cubic diamond (C), at 4 GPa; SCC-DFTB (tight binding); volume 5.6 Å³ per atom [observed: C (Fd-3m) at ambient pressure: volume 5.67 Å³/atom (323 K, diffraction)]